With DFT-r2SCAN, we obtain for Sc4GeN3 [#194] a surface energy of the most stable facet and termination of 1.44 J/m2 and a WF of the most easily formed facet in its most stable termination of 2.81 eV.

Calculations on lead monoxide [#132] with r2SCAN+rVV10 yield a volume per atom of 18.9 Å³ per atom. Experiment gives PbO (P4/nmm) a volume of 19.88 Å³/atom (300 K, diffraction).

Calculations on Cu2Mg13O16 (copper magnesium oxide) [#12] with r2SCANh yield a calculated minimum direct band gap of 2.28 eV, a crystallographic density Dx of 4.00 g/cc and an energy above the lowest-energy combination of other phases of 28 meV atom⁻¹.

With DFT-r2SCAN, we obtain for La47MgNi15N [Cm] a volume per atom of 30.2 Å³ per atom.

With r2SCAN with spin-orbit coupling, we obtain for copper barium tin sulfide [#152] a conduction-band-edge spin splitting calculated with r²SCAN of 0.000 meV, a linear-in-k spin-splitting parameter of the conduction band edge from r²SCAN of 0.01 eV Å, a relative weight of the Rashba component in the r2SCAN conduction-band-edge spin texture of 0.00 % and a valley splitting at the valence band maximum (r2SCAN) of 0.000 meV.

Calculations on the Ba-La-Au compound BaLa4Au4 [#71] with DFT-r2SCAN yield a magnetic moment per atom of 0.00 μB per atom.

With the study of adsorption in HSE06+D4 (starting from r2SCAN+rVV10's structures), we obtain for the ordered GeSe0.75S0.25 (001) surface [#2] an adsorption energy E_ads of CO calculated using HSE06 with the D4 dispersion correction of -0.15 eV.

Calculations on ordered HfTe0.5Se1.5 [#12] with r2SCAN+rVV10 yield a magnetic moment per atom of 0.00 μB per atom.

Calculations on Hf3N (hafnium nitride) [#182] with DFT-r2SCAN yield a crystallographic density Dx of 13.13 g/cc, an energy above the lowest-energy combination of other phases of -17 meV atom⁻¹, a cohesive energy (E_coh) of 7.02 eV per atom and an electronic density of states at the Fermi level N(EF) of 0.24 per eV per atom.

With r2SCAN+U, we obtain for CuMo2O7 [P-1] a crystallographic density Dx of 4.33 g/cc and an energy above the lowest-energy combination of other phases of 32 meV atom⁻¹.

With DFT-r2SCAN, we obtain for the Pb3As2S8 (01-12) surface [#167] an ionisation energy of 5.88 eV.

With DFT-r2SCAN, we obtain for Sc2Zr2C3 [C2/m] a compression modulus of 146 GPa.

With DFT-r2SCAN, we obtain for Nb2ZnC [P63/mmc] a volume per atom of 14.5 Å³ per atom.

Calculations on the (013) surface of MgPd8Sb2 [Immm] with DFT-r2SCAN yield an E_surf of 1.28 J/m2.

Calculations on Rb2K2Bi2Si2O13C2 [#5] with r2SCAN, without spin-orbit coupling, over all directions yield an effective mass of electrons of 0.99 m_e.

Calculations on the Nb-Pt compound NbPt [#47] with DFT-r2SCAN yield a magnetic moment per atom of 0.00 μB per atom.

With DFT-r2SCAN, we obtain for pyrochlore Ir2Pb2O7 a crystallographic density Dx of 11.16 g/cc, an energy above the lowest-energy combination of other phases of -25 meV atom⁻¹ and a cohesive energy (E_coh) of 4.72 eV per atom.

Calculations on NdYMgSiO6 [P21] with DFT-r2SCAN yield an enthalpy of formation of -3.41 eV per atom.

Calculations on MgPt2O6H2 [#176] with DFT-r2SCAN yield a calculated band gap Eg of 2.14 eV.

With DFT-r2SCAN, we obtain for Pd6Au3H (palladium gold hydride) [#59] a compression modulus of 168 GPa.

With DFT-r2SCAN, we obtain for a (0001)-oriented surface of Rh-Pd compound Rh4Pd3 [#166] (remark: on (0001), with the saddle 0.05 eV below the gas) a DFT-r2SCAN reaction barrier for H2 dissociation starting from the free molecule and clean surface of 0 eV.

With DFT-HSE06, we obtain for LaRbSi2Te2O12 [#149] a calculated minimum direct band gap of 5.52 eV.

With HSE06 with spin-orbit coupling where it matters, at 300 K, we obtain for SrAl2Te4 (strontium aluminum telluride) [#97] a density of states effective mass of holes calculated with the HSE06 hybrid functional of 0.70 m_e.

Calculations on a neutral oxygen monovacancy (V_O) in Ba4Sc2Hf2O11 (barium scandium hafnium oxide) [#123] with DFT-r2SCAN yield an E_f(VX) for the most electronegative element X of 5.88 eV and a total magnetic moment change ΔM upon vacancy formation of 2 Bohr magnetons.

Calculations on ilmenite-type lithium tantalate with r2SCAN+rVV10 yield an enthalpy of formation of -2.92 eV per atom. In experiments on LiTaO3 (hexagonal, R3c), the formation enthalpy is -1419.2 kJ/mol (298 K).

With r2SCAN+rVV10, we obtain for the Sc-Ta-W-Re compound Sc2Ta2W3Re2 [#107] a volume per atom of 16.8 Å³ per atom.

Calculations on the Co-Pt compound CoPt2 [#12] with DFT-r2SCAN yield an elastic shear modulus of 89 GPa and a tensile modulus of 238 GPa.

Calculations on Mg12Sb3AsN4 [#123] with derived from a search for surface states (r2SCAN+rVV10) (remark: may differ on a face or cut of like energy) yield a fraction of the bulk semilocal band gap retained at the surface of 75 %.

Calculations on cubic perovskite VBaO3 with DFT-r2SCAN yield a magnetic moment per atom of 0.20 μB per atom.

With DFT-HSE06, we obtain for Ba3OSe2 [P4/nmm] a calculated minimum direct band gap of 2.95 eV, a crystallographic density Dx of 5.02 g/cc and an energy above the lowest-energy combination of other phases of 37 meV atom⁻¹.

With DFT-r2SCAN, we obtain for the Zr-Ta-Pd-Al compound Zr9Ta3Pd32Al14 [#99] a calculated band gap Eg of 0.00 eV.

Calculations on Al2SnS4 (aluminum tin sulfide) [#79] with DFT-r2SCAN yield a calculated band gap Eg of 2.40 eV.